Simulation summary

Formula, Theory, DOS near E_F (about ±0.2 eV) [states/eV per atom], Average Fermi velocity [10⁵ m/s], Spin polarization near the Fermi level [%], Maximum atom-resolved spin moment [μ_B], lab value
B1 NpS, OFR2, 1.909, 1.539, 63.20, 3.589, ordered moment = 0.9 μB (for Np)